Calculated properties

1. Cu2SiS3 (space group Imm2, No. 44), ε_biax = -0.75% in the (010) plane: GGA-PBEsol energy relative to the unstrained cell 1.007 meV/atom, mean in-plane stress, positive in tension -1.266 GPa
2. InCuNiHf (space group F-43m, No. 216): r²SCAN density 11.12 g/cm³, mean distance to the nearest neighbour 2.721 Å, lattice constant a 6.284 Å, mean distance from the Ni site to its 8 nearest neighbours 2.721 Å
3. Rh7Ir (space group Fm-3m, No. 225): r²SCAN lowest optical phonon at the zone centre (negative if imaginary) 120.5 cm⁻¹
4. Al4InP3Se3 (space group Pmm2): GGA-PBEsol lowest optical phonon at the zone centre (negative if imaginary) 44.09 cm⁻¹
5. SrGaAs (space group P3m1), on the lattice of SrGaSb: revTPSS computed smallest direct gap 0.847 eV
6. Ag2HgSiSe4 (space group I-42m), +6.75% shear strain between [110] and [001]: PET-MAD-S 1.6 (machine-learned potential) lowest optical phonon at the zone centre (negative if imaginary) 17.18 cm⁻¹
7. CdAl2S4 (cadmium thioaluminate) (space group R-3m, No. 166): rVV10 lowest optical phonon at the zone centre (negative if imaginary) 53.51 cm⁻¹
8. ordered Ba1.5Sr0.5SnS4 (space group C2, No. 5): GGA-PBEsol mean electron mass 0.46 m_e
9. ordered CaAl0.5In1.5O4 (space group Pm, No. 6): r²SCAN density 5.270 g/cm³, mean distance to the nearest neighbour 2.091 Å, lattice constant a 6.080 Å, lattice constant b 4.093 Å, lattice constant c 7.519 Å, β of the conventional cell 102.6 °
10. D022 titanium trialuminide: r2SCAN-L volume 15.5 Å³/atom
11. Re3Si4 (space group I4/mmm, No. 139), under 8 GPa pressure: GGA-PBEsol lowest optical phonon at the zone centre (negative if imaginary) 77.83 cm⁻¹
12. ordered Sc0.75Al0.25N (space group Pm-3m, No. 221): HSE lattice constant a 4.411 Å, density 4.216 g/cm³, mean distance to the nearest neighbour 2.205 Å, shortest distance from N to its first shell of neighbours 2.205 Å, longest distance from N to its first shell of neighbours 2.205 Å
13. AlGa2N3 (space group I-4m2, No. 119), under 10 GPa pressure: evGW@r2SCAN computed smallest direct gap 4.819 eV; vs expt.: AlGa2N3 (alloy, P63mc): band gap = 4.09 eV (film, photoluminescence peak)
14. ZnAg2SiS3Se (space group Cm, No. 8): r²SCAN (remark: without LO-TO splitting) top optical phonon 500 cm-1
15. ordered NaMg0.5Hg0.5F3 (space group R3, No. 146), uniaxially strained by -0.5% along [1-100]: r²SCAN volume 13.2 Å³/atom
16. Be4SeS3 (space group I4mm): rVV10 volume 16.8 Å³/atom